Computed values

ordered GaP0.5As0.5 (P3m1, no. 156), ε_biax = -2% in the (10-10) plane; PET-OMat-S (machine-learned potential) (remark: without LO-TO splitting); maximum zone-center phonon frequency (no LO-TO splitting) 348 cm-1
ordered W0.25Mo0.75S2 (Pmm2, no. 25), +3% biaxial strain parallel to (010), zero out-of-plane strain; GFN1-xTB (tight binding) (remark: doubtful: it relaxed to a cell whose proportions differ from the given one's by over 8%); orientationally averaged effective hole mass (harmonic average) 0.901 m₀; energy relative to the unstrained structure 19.10 meV atom⁻¹; mean in-plane stress (negative in compression) 5.481 GPa
Y2TaAsO8 (Cm), -2% biaxial strain in the (100) plane; PET-OMAD-S (machine-learned potential); volume per atom 11.9 Å3/atom
BiTi2LaO6 (R32, no. 155); CHGNet 0.3.0 (machine-learned potential) (remark: without LO-TO splitting); maximum zone-center phonon frequency (no LO-TO splitting) 531 cm-1
ordered InSe0.25S0.75 (Pm, no. 6); GGA-PBEsol; me* 0.22 m₀
zirconium disulfide (ZrS2) (I4_1/amd, no. 141); PET-OMAD-S (machine-learned potential); volume per atom 22.8 Å3/atom
CrInNa2O4 (C2/m, no. 12), +1.5% biaxial strain parallel to (001), zero out-of-plane strain; GGA-PBE; average nearest-neighbor distance ⟨dNN⟩ 2.167 Å; min. Cr–1NN distance 2.065 Å; longest Cr–neighbour distance in the first coordination sphere 2.090 Å
Fe5Co2Pt3 (P4/mmm), on the lattice of Fe5Co2Ni3; GGA-PBE; N(EF) 1.157 states/eV per atom; degree of spin polarisation around EF 0.71 %; largest local magnetic moment (spin contribution) 2.647 μ_B
Zr3CaBa2O9 (P-3m1, no. 164); LDA (remark: doubtful: it includes the strain energy of another functional's geometry); ΔEf -3.74 eV/atom
WSeTe, 2D slab; GGA-PBE; mean 2D Young's modulus 100.5 N/m
TiZrBa2O6 (P4/mmm, no. 123), under uniaxial strain of +1.5% in the [110] direction; revTPSS (remark: doubtful); me* 0.70 m₀
ReSSe (P63mc); PBE+D3(BJ); average DOS within approximately ±0.2 eV of the Fermi level 0.719 states/eV per atom
A15 trivanadium silicide; GGA-PBE; volume per atom 13.1 Å3/atom [measured: volume = 13.15 Å³/atom (diffraction)]
HfW2CN2 (P3m1), at 3 GPa; r²SCAN; cell parameter a 3.057 Å; lattice constant c 7.928 Å; density 15.17 g cm⁻³; average nearest-neighbor distance ⟨dNN⟩ 2.165 Å; min. Hf–1NN distance 2.209 Å; longest Hf–neighbour distance in the first coordination sphere 2.232 Å
In2S3 (R-3m), -1% uniaxial strain along [1-100]; HSE06@PBE; calculated energy band gap 1.19 eV [measured: unstrained In2S3 (β, I41/amd): band gap = 2.1 eV (indirect)]
GeSb2Se2Te2, sheet; r²SCAN (remark: doubtful); electron affinity (EA) 4.88 eV
Pt2ZnHgF12 (P-1, no. 2); r²SCAN; calculated smallest valence-to-conduction band gap at the same k-point 2.166 eV
aluminum chloride (AlCl3), 2D slab, under an in-plane biaxial strain of +1%; GGA-PBE; ionization energy 8.00 eV
Sn2GeC (I2_12_12_1, no. 24); PET-OMat-S (machine-learned potential); Hill shear modulus 38.91 GPa; VRH Young's modulus 98.57 GPa
GeSc2S2Te2 (R3m); rev-vdW-DF2; volume per atom 26.3 Å3/atom
ZnCdSeTe (P3m1, no. 156), ε_biax = +0.75% in the (11-20) plane; PET-OMAD-S (machine-learned potential); energy relative to the unstrained structure 0.829 meV atom⁻¹; mean in-plane stress (negative in compression) 0.626 GPa
tantalum disilicide (TaSi2) (P6/mmm, no. 191); MACE-MPA-0 (machine-learned potential); volume per atom 15.0 Å3/atom [measured: TaSi2 (P6422): volume = 14.47 Å³/atom (diffraction)]
GaBO2Te (Cc, no. 9); PBE+D3(BJ); me* 0.24 m₀
InGaAlP3 (Cm), at 1 GPa; PBEsol+D3(BJ); calculated energy band gap 1.40 eV